Simulation summary

r2SCAN+D3(BJ) gives AuNCO (space group Cmcm, no. 63) a calculated minimum direct band gap of 1.736 eV.
PET-OMat-S+D3(BJ) (machine-learned potential) gives AgCd2GaSe4 (space group I-42m) a bulk modulus B of 52 GPa.
optB88-vdW gives WTlOBr$_{4}$ (space group C2/m, no. 12) a near-Fermi-level density of states (DOS, window half-width ≈ 0.2 eV) of 0.882 states/eV per atom.
HISS+SOC gives BaSr$_{2}$Cd$_{2}$O$_{5}$ (space group C2/m, no. 12) a CBM effective mass of 0.34 m0.
PBEsol predicts that Al3P2As (space group Imm2) has a calculated minimum direct band gap of 1.450 eV.
Experiment gives unstrained HfSiO4 (I41/amd) a static permittivity of 9.71 (powder, LCR meter at 1 MHz). PBEsol gives HfSiO4 (space group I41/amd) (+3% biaxial strain in the (001) plane, other dimensions held) an ε$_{s}$ of 13.6.
EAM (force field) gives PtNi$_{2}$Co$_{3}$ (space group P4/mmm, no. 123) (remark: without LO-TO splitting) a highest phonon wavenumber at q = 0 (without LO–TO splitting) of 304 cm^-1.
HSE06 gives LaYBiSe (space group Cm, no. 8) a near-Fermi-level density of states (DOS, window half-width ≈ 0.4 eV) of 0.368 states/eV per atom.
SevenNet-0 (machine-learned potential) predicts that MgZnSn$_{2}$P$_{3}$Sb (space group P1, no. 1) has a bulk modulus B of 52 GPa.
HISS predicts that TaV2SiC4 (space group P3m1) (+2% biaxial strain in the (10-10) plane) has a calculated band-gap energy of 0.00 eV.
HSE06 gives Si$_{2}$CN$_{4}$ (space group Aea2, no. 41) a calculated minimum direct band gap of 5.846 eV.
MS2 gives HfRh3B (space group Pm-3m) a mean atomic volume of 13.5 Å³/atom.
PBEsol predicts that Hf$_{3}$VSi$_{4}$ (space group Pmmm, no. 47) has a mean atomic volume of 16.0 Å³/atom.
When RuZn3 (I4/mmm) is measured, the volume is 13.80 Å³/atom (293 K, diffraction). TM gives RuZn3 (space group Pmmm) (remark: doubtful: the cell isn't fully relaxed) a mean atomic volume of 13.5 Å³/atom.
PBEsol predicts that GaAl$_{2}$BP$_{4}$ (space group P3m1, no. 156) has an E$_{f}$ of -0.29 eV per atom.
SevenNet-0+D3(BJ) (machine-learned potential) gives Bi$_{3}$SbS$_{4}$Br$_{4}$ (space group P1, no. 1) (ε$_{biax}$ = -1.2% in the (100) plane) a total energy per atom referenced to zero strain of 1.204 meV/atom and an average in-plane stress (σ$_{xx}$ + σ$_{yy}$)/2 (tensile > 0) of -0.616 GPa.